First-principles data

Ruddlesden–Popper Ba$_3$O$_7$Sn$_2$, Ho at the Ba position, 4e position (0, 0, 0.19), grown under conditions most conducive to this defect / r2SCAN with HSE06 band edges / formation energy E$_f$ of the defect with charge +1 for a Fermi level at the top of the valence band -1.26 eV / formation energy E$_f$ of the defect with charge 0 for a Fermi level at the top of the valence band 2.26 eV
BaCa$_6$O$_{17}$P$_4$(01$\bar{1}$2) slab (R$\bar{3}$m), outermost layer half a plane of BaO, subsurface 2 O / r2SCAN / E$_{SS}$ − E$_V$ (filled surface states) 0.83 eV / unoccupied surface-state position below the conduction band edge 1.08 eV / direction-averaged surface stress (tensile positive) -0.3 N/m
CdP2 (I4122), S on P's site, in the growth that favours it most / r2SCAN with HSE06 band edges / formation energy E$_f$ of the defect with charge +1 for a Fermi level at the top of the valence band 0.52 eV / formation energy E$_f$ of the defect with charge 0 for a Fermi level at the top of the valence band 1.86 eV / formation energy E$_f$ of the defect with charge -1 for a Fermi level at the top of the valence band 3.60 eV
Ba5Ir2O10 (C2221), (110) surface, ending in half a plane of Ba4O2 over O / r2SCAN / surface energy γ 0.71 J/m^2
La$_3$NOS$_2$ (C2/m), Pr at the La position, Wyckoff position 4i (0.2, 0, 0.67), at the chemical potential limit that most favours the defect / r2SCAN with HSE06 band edges / formation energy E$_f$ of the defect with charge 0 for a Fermi level at the top of the valence band -0.04 eV / formation energy E$_f$ of the defect with charge -1 for a Fermi level at the top of the valence band 3.18 eV / formation energy E$_f$ of the defect with charge -2 for a Fermi level at the top of the valence band 6.55 eV
nickel ditelluride (Pa$\bar{3}$) / r2SCAN / calculated fundamental gap including spin–orbit effects 0.00 eV; vs experiment: NiTe2 (P-3m1): band gap 0 eV (a metal, no gap)
As$_3$Ga$_4$Sb (P$\bar{4}$3m), As-on-Ga antisite defect / r2SCAN+rVV10 with HSE06 band edges (remark: further charges may be stable) / FWHM at room temperature of the luminescence from hole capture by a centre of charge 0 0.18 eV
Tb3CuSnS7 (P63), Cu vacancy / DD-RSH-CAM (remark: 4f levels left out) / (+/-) CTL above the VBM 0.81 eV / (+/-) CTL below the CBM 2.15 eV
double perovskite Ba$_2$CaO$_6$Te(111) slab, outermost layer half a plane of Ca, subsurface Ba, from the bulk band edges / r2SCAN / IP 3.48 eV
Pb$_3$SnTe$_4$(010) slab (Pmn2$_1$), outermost layer Te, subsurface Sn, from the bulk band edges / r2SCAN+rVV10 / IP 4.59 eV
hexagonal lanthana, neutral O vacancy defect (on the site with bonds of La 2.37, La 2.37, La 2.37, La 2.45 Å), q = 0 / RPA+ on HSE06's orbitals (remark: this method missed its lab check) / E$_f$ (μ = 1/2 E(O$_2$), free molecule) 6.90 eV
quadruple perovskite SrCu3Fe4O12 (Im-3), (110) surface, ending in 2 O over Cu2Fe2O2 / r2SCAN / workfunction 6.28 eV
AuNbS2 (P-6m2), (0001) surface, ending in S over Nb / r2SCAN / workfunction 5.92 eV
CuOTi$_3$(010) slab (Cmcm), outermost layer half a plane of O, subsurface Ti / r2SCAN / surface energy γ 2.03 J/m^2
anatase titanium dioxide (I4$_1$/amd), vacancy-Al pair ($\mathrm{v_{O}}$–$\mathrm{Al_{Ti}}$) / HSE06 / (2+/+) CTL above the VBM 0.58 eV / (2+/+) CTL below the CBM 3.07 eV
β-silicon nitride, $\mathrm{B_{i}}$ diffusion, q = -1 / HSE06 / migration barrier E$_m$ in the [0 0 1] direction 0.90 eV